{"compound": "InGaZnO4", "space_group": "R3m", "method": "DFT (LDA)", "atomic volume [Å³/atom]": 11.5}
{"compound": "cubic La2O3", "space_group": "Ia-3", "observed": "volume = 18.62 Å³/atom (diffraction)", "method": "DFT-PBEsol", "atomic volume [Å³/atom]": 17.9}
{"compound": "InS4Sb", "space_group": "#65", "method": "DFT-PBEsol", "atomic volume [Å³/atom]": 23.4}
{"compound": "Ag2AuBi2", "space_group": "#64", "system": "-2.4% biaxial strain in the (100) plane", "method": "PET-OMAD-S (machine-learned potential)", "atomic volume [Å³/atom]": 22.0}
{"compound": "Co7Mo3Nb3", "space_group": "#160", "system": "-1% uniaxial strain along [0001]", "method": "DFT (r2SCAN)", "atomic volume [Å³/atom]": 12.8}
{"compound": "W2NiCuAl4", "space_group": "P4/mmm", "system": "+0.8% biaxial strain in the (001) plane", "method": "PET-OMat-S (machine-learned potential)", "atomic volume [Å³/atom]": 14.4}
{"compound": "cubic tungsten trioxide", "system": "+0.75% biaxial strain in the (001) plane", "observed": "unstrained WO3 (P21/c): volume = 13.24 Å³/atom (diffraction)", "method": "DFT-PBE", "atomic volume [Å³/atom]": 14.2}
{"compound": "BHfIr6Zr", "space_group": "#99", "method": "DFT-PBE", "atomic volume [Å³/atom]": 14.9}
{"compound": "S5TaV", "space_group": "#10", "method": "DFT-PBEsol", "atomic volume [Å³/atom]": 19.6}
{"compound": "BaLi2Se2", "space_group": "I4/mmm", "method": "DFT-PBE", "atomic volume [Å³/atom]": 23.3}
{"compound": "strontium disilicide", "space_group": "#213", "observed": "volume = 23.26 Å³/atom (diffraction)", "method": "revTPSS", "atomic volume [Å³/atom]": 23.1}
{"compound": "CO8Sn3", "space_group": "#5", "method": "DFT-PBEsol", "atomic volume [Å³/atom]": 12.4}
{"compound": "HMnO2", "space_group": "I4/m", "observed": "HMnO2 (Pnma): volume = 8.72 Å³/atom (diffraction)", "method": "MACE-MPA-0 (machine-learned potential)", "atomic volume [Å³/atom]": 11.7}
{"compound": "ordered Mg0.5Zn0.5O", "space_group": "#156", "system": "+3% biaxial strain in the (0001) plane", "method": "rigid-ion Morse (force field)", "remark": "doubtful: it relaxed to a cell whose proportions differ from the given one's by over 8%", "atomic volume [Å³/atom]": 10.6}
{"compound": "BaSrRu2O6", "space_group": "P4/mmm", "system": "at 3 GPa", "method": "PET-OMat-S (machine-learned potential)", "atomic volume [Å³/atom]": 12.7}
{"compound": "defect chalcopyrite cadmium thioaluminate", "space_group": "#82", "observed": "volume = 22.82 Å³/atom (diffraction)", "method": "SCAN", "atomic volume [Å³/atom]": 22.5}
{"compound": "AsIn2N", "space_group": "#160", "method": "DFT-PBEsol", "atomic volume [Å³/atom]": 21.3}
{"compound": "scandium tantalate", "space_group": "#65", "method": "DFT-PBE", "atomic volume [Å³/atom]": 12.0}
{"compound": "NbZr3O8", "space_group": "R-3m", "system": "at 5 GPa", "method": "SevenNet-0 (machine-learned potential)", "atomic volume [Å³/atom]": 11.0}
{"compound": "RuO2", "space_group": "P42/mnm", "system": "-3.6% biaxial strain in the (001) plane", "observed": "unstrained RuO2 (P42/mnm): volume = 10.46 Å³/atom (diffraction)", "method": "GFN1-xTB (tight binding)", "atomic volume [Å³/atom]": 10.1}
{"compound": "ordered HgBr0.5I0.5", "space_group": "#107", "system": "+2% biaxial strain in the (110) plane", "method": "DFT-PBEsol", "atomic volume [Å³/atom]": 33.1}
{"compound": "AgZr2", "space_group": "#139", "observed": "volume = 21.08 Å³/atom (diffraction)", "method": "PET-OMat-S (machine-learned potential)", "atomic volume [Å³/atom]": 21.5}
{"compound": "half-Heusler ErNiSb", "space_group": "F-43m", "system": "-0.75% biaxial strain in the (001) plane", "observed": "unstrained ErNiSb (F-43m): volume = 20.55 Å³/atom (diffraction)", "method": "PET-OMat-S (machine-learned potential)", "atomic volume [Å³/atom]": 20.7}
{"compound": "AgBSi", "space_group": "#194", "method": "optB86b-vdW", "atomic volume [Å³/atom]": 14.1}